First-principles data

Calculations on monoclinic Li2WO3(TeO3) [P21/c] (with r2SCAN cell and atomic positions) with evGW0 yield a calculated band gap of 6.08 eV. Calculations on tetragonal Fe2Ge3 [P-4c2] with B3LYP yield a calculated band gap of 0.24 eV. When ZrSe3 (P21/m) is measured, the optical gap is 1.25 eV (ZrSe3 type). Calculations on monoclinic ZrSe3 [P21/m] with r2SCAN+rVV10 yield a calculated band gap of 0.61 eV. Experimentally, Cu2ZnGeSe4 (I-4) has a band gap of 1.38 eV (powder, diffuse reflectance). With r2SCANh, we obtain for kesterite-type Cu2ZnGeSe4 a calculated band gap of 1.02 eV. With DD-RSH-CAM with spin-orbit coupling, we obtain for γ-Ge3N4 [Fd-3m] (with r2SCAN cell and atomic positions) a calculated band gap of 3.81 eV. Experiment gives CdSb (Pbca) a band gap of 0.48 eV (orthorhombic). With HISS, we obtain for orthorhombic CdSb [Pbca] (at the r2SCAN+rVV10 geometry) a calculated band gap of 0.72 eV. When Cd3As2 (I41/acd) is measured, the optical gap is 0.08 eV (5 K, infrared reflectivity). With PBE0, we obtain for Cd3As2 [I41/acd] a calculated band gap of 0.53 eV. Measurements on InAs (F-43m) find a band gap of 0.42 eV (zinc blende). Calculations on InAs (at the r2SCAN+rVV10 geometry) with HSE06 with spin-orbit coupling yield a calculated band gap of 0.30 eV. Experiment gives Y3Al5O12 (Ia-3d) a band gap of 6.5 eV. Calculations on YAG (Y3Al5O12) [Ia-3d] with PBE0 yield a calculated band gap of 7.05 eV. Measurements on Tl4PbTe3 (I4/mcm) find a band gap of 0.19 eV (tetragonal, single crystal, ellipsometry / UV-vis diffuse reflectance). With LC-ωPBE, we obtain for Tl4PbTe3 [I4/mcm] (on the r2SCAN+rVV10 structure) a calculated band gap of 3.76 eV. Calculations on monoclinic FeTe2O5Br [P21/c] with HSEsol yield a calculated band gap of 2.88 eV. With PBE+U, we obtain for Mn4Nb2O9 [P-3c1] a calculated band gap of 2.68 eV.